{"formula": "CuPt-ordered Ga2PAs", "case": "at 1.5 GPa", "xc": "DFT (PBEsol)", "calculated E_gap [eV]": 1.07, "experimental value": "GaP0.5As0.5 (alloy, F-43m) at ambient pressure: band gap 2.05 eV"}
{"formula": "strontium magnesium zinc antimonide Sr4MgZnSb4", "sg": "Cm", "case": "+1.5% biaxial strain in the (001) plane", "xc": "r²SCANh", "calculated E_gap [eV]": 1.29}
{"formula": "LiBa2O6Br", "sg": "Fm-3m", "xc": "DFT (PBEsol)", "remark": "doubtful", "calculated E_gap [eV]": 0.58}
{"formula": "barium copper cadmium telluride Ba2Cu2Cd2Te5", "sg": "C2/m", "xc": "hybrid DFT (HSE06)", "calculated E_gap [eV]": 1.57}
{"formula": "InGa3P2Sb2", "sg": "Cmm2", "case": "P1 order", "xc": "DFT (PBEsol)", "calculated E_gap [eV]": 0.00}
{"formula": "polar orthorhombic HfO2", "sg": "Pca21", "case": "-1.5% uniaxial strain along [001]", "xc": "hybrid DFT (HSE06)", "calculated E_gap [eV]": 6.12, "experimental value": "HfO2 (phase not stated): band gap 6.0 eV (gate dielectric)"}
{"formula": "Ta10Nb3 intermetallic", "sg": "P-1", "xc": "DFT (PBEsol)", "calculated E_gap [eV]": 0.00}
{"formula": "Sr3Al3Ge2TaO14", "sg": "P321", "case": "on the lattice of Sr3Ga3Ge2TaO14", "xc": "DFT (r2SCAN)", "calculated E_gap [eV]": 4.65}
{"formula": "cadmium mercury sulfide Cd5Hg3S8", "sg": "P3m1", "case": "+1.6% biaxial strain in the (11-20) plane, other dimensions held", "xc": "hybrid DFT (HSE06)", "calculated E_gap [eV]": 1.14}
{"formula": "Ag2GeS3", "sg": "Cmc21", "case": "+2.4% biaxial strain in the (100) plane", "xc": "GW (G0W0 from r²SCAN)", "calculated E_gap [eV]": 1.43, "experimental value": "Ag2GeS3 (Cmc21): optical gap 2.04 eV (extrapolated as for an indirect gap, at an unstated temperature, by diffuse reflectance, on a polycrystalline sample)"}
{"formula": "TaNiGa intermetallic", "sg": "F-43m", "xc": "DFT (LDA)", "calculated E_gap [eV]": 0.24}
{"formula": "RbKLu2P2O", "sg": "I4mm", "case": "on the lattice of RbKSc2P2O", "xc": "hybrid DFT (HSE06)", "calculated E_gap [eV]": 0.89}
{"formula": "Hg5S3SeTe", "sg": "R3m", "xc": "DFT (r2SCAN)", "calculated E_gap [eV]": 0.00}
{"formula": "Ni5Au2Sb", "sg": "I4/mmm", "xc": "hybrid DFT (HSE06)", "remark": "doubtful: it relaxed to a cell whose proportions differ from the given one's by over 8%", "calculated E_gap [eV]": 0.00}
{"formula": "YAgSeTe", "sg": "R-3m", "case": "on the lattice of LaAgSeTe", "xc": "r²SCAN0", "calculated E_gap [eV]": 3.24}
{"formula": "HfSiO4", "sg": "Cmmm", "case": "+1.2% biaxial strain in the (010) plane", "xc": "hybrid DFT (HSE06)", "calculated E_gap [eV]": 3.50, "experimental value": "unstrained HfSiO4 (amorphous): band gap 6.0 eV"}
{"formula": "BaAu2SiS3Se", "sg": "P1", "case": "on the lattice of BaAg2SiS3Se", "xc": "hybrid DFT (HSE06)", "calculated E_gap [eV]": 1.05}
{"formula": "TaMnRh6 intermetallic", "sg": "P4/mmm", "xc": "DFT (r2SCAN)", "calculated E_gap [eV]": 0.00}
{"formula": "KH2PO3Se", "sg": "Cm", "case": "+2.4% shear strain between [100] and [010]", "xc": "mBJ", "calculated E_gap [eV]": 5.91}
{"formula": "BaIr2BAs", "sg": "I4mm", "case": "+5.4% shear strain between [110] and [001]", "xc": "MS-B86bl", "calculated E_gap [eV]": 0.00}
{"formula": "lead tin zinc selenide PbSnZnSe3", "sg": "P3m1", "xc": "DFT (PBEsol)", "calculated E_gap [eV]": 0.00}
{"formula": "Ga2TeSe", "sg": "P-6m2", "xc": "SCAN+rVV10", "calculated E_gap [eV]": 0.79, "experimental value": "GaTe0.5Se0.5 (alloy, monoclinic, C2/m): band gap 1.8 eV (nanostructure, photoluminescence)"}
{"formula": "Ge2Hg2STe3", "sg": "P4/mmm", "case": "on the lattice of Ge2Sn2STe3", "xc": "hybrid DFT (HSE06)", "calculated E_gap [eV]": 0.00}
{"formula": "HfTi2SiO8", "sg": "Immm", "xc": "DFT (PBEsol)", "calculated E_gap [eV]": 1.90}